Within PET-MAD-S 1.6 (machine-learned potential), BaZrTe3 (space group P6_3/mmc, #194) (remark: without LO-TO splitting) is found to have a top zone-centre optical mode of 230 cm⁻¹.

Within MACE-MPA-0 (machine-learned potential), CoAgSi2 (space group Pmc2_1, #26) ((100) in-plane biaxial strain of -3%, no out-of-plane cell relaxation) (remark: doubtful: it relaxed to a cell whose proportions differ from the given one's by over 8%) is found to have a strain energy of 26.15 meV/atom and an avg. in-plane stress (+ = tension) of -11.17 GPa.

Cd2Hg2S3Se (space group P3m1, #156) was studied in PET-OMat-S (machine-learned potential), where its elastic tensor component C44 equals 14.42 GPa, its Voigt-Reuss-Hill Poisson ratio ν_VRH equals 0.353, its polycrystalline longitudinal sound velocity equals 3.418 km s⁻¹, its transverse wave speed c_T in a polycrystalline solid equals 1.631 km s⁻¹ and its Debye temperature from elastic constants equals 180.9 K.

Hf2SnGeO8 (space group Cmmm, #65) ((001) biaxial strain, ε = -0.5%) was studied in PBEsol, where its average electron effective mass equals 0.34 m0.

Pb2InN (space group Cmcm, #63) was studied in PBE, where its ρ_calc equals 9.338 g/cc, its average nearest-neighbor distance equals 2.650 Å, its lattice parameter along the a axis equals 3.439 Å, its cell parameter along the b axis equals 20.43 Å, its c-axis length equals 5.499 Å and its avg. 1NN shell distance (Pb site) equals 2.557 Å.

Ga8P3NAs4 (space group R3m) (-0.75% biaxial strain in the (0001) plane) was studied in r2SCAN+D4, where its cell volume per atom equals 19.7 Å³/atom.

ordered AlAs0.75Sb0.25 (space group Pmm2, #25) was studied in PBE, where its cell volume per atom equals 25.1 Å³/atom.

TaNbO5 (space group Pmn2_1, #31) ((001) biaxial strain, ε = +3%) was studied in PBEsol, where its average electron effective mass equals 0.70 m0.

In experiments on MgSiN2 (Pna21), the smallest direct gap is 6.35 eV (film, optical transmittance). β-NaFeO2-type magnesium silicon nitride (+2% [100] uniaxial strain) was studied in HSE06@PBE, where its theoretical smallest direct gap equals 5.843 eV.

CdSnGe2O7 (space group C2, #5) (-1% [100] uniaxial strain) was studied in r²SCAN, where its average electron effective mass equals 0.27 m0.

Within PBE, molybdenum monocarbide (space group P6_3/mmc, #194) (keeping the MoN lattice) is found to have an electronic DOS in a window of about ±0.2 eV centered on the Fermi energy of 0.336 states/eV per atom.

In2GaNAs2 (space group Imm2, #44) was studied in PBE (remark: without LO-TO splitting), where its top zone-centre optical mode equals 473 cm⁻¹.

Within PBEsol, FeSb (space group Cmcm) (+0.5% biaxial strain in the (001) plane) is found to have a cell volume per atom of 16.9 Å³/atom.

Experiment gives GeO2 (P42/mnm) a volume of 9.20 Å³/atom (diffraction). Within LDA, GeO2 (space group Pa-3) is found to have a cell volume per atom of 8.7 Å³/atom.

As measured, In (I4/mmm) has a volume of 25.49 Å³/atom (diffraction). indium metal (space group Cmce, #64) was studied in PBE, where its cell volume per atom equals 30.7 Å³/atom.

Within PBEsol, CrBiMoSb3 (space group Pm) is found to have a lattice parameter along the a axis of 6.179 Å, a cell parameter along the b axis of 3.217 Å, a c-axis length of 6.972 Å, a ρ_calc of 8.656 g/cc, an average nearest-neighbor distance of 2.712 Å and an angle between the a and c axes of the conventional cell of 91.39 deg.

Ca4SnPbO8 (space group P2/m, #10) ((100) biaxial strain, ε = -2%) was studied in PBE, where its average electron effective mass equals 0.43 m0.

Within MACE-MPA-0 (machine-learned potential), CuAl3 (space group Cmmm, #65) is found to have a cell volume per atom of 15.0 Å³/atom.

Within PBE+U, La4TlCoO8 (space group Cmmm, #65) is found to have a formation energy of -2.75 eV/atom.

Within PBE, InGaAl2N4 (space group Pm, #6) ((010) biaxial strain, ε = +2.4%) is found to have a hole effective mass (harmonic mean over directions) of 0.486 m0.

A sheet of gallium monoselenide (keeping the GaTe lattice) was studied in PBEsol, where its CBM depth below vacuum equals 4.73 eV.

Within PBE+D3(BJ), Al4Te2SeS (space group P3m1, #156) (2 GPa) (remark: doubtful) is found to have a mean clamped-ion dielectric constant of 8.341.

YCo2Si2 (space group I4/mmm) was studied in PBEsol, where its cell volume per atom equals 14.2 Å³/atom.

Within LDA, lead zirconate titanate 50/50 (space group Pmm2, #25) ((100) biaxial strain, ε = -1.5%) is found to have a theoretical VBM–CBM gap of 2.33 eV.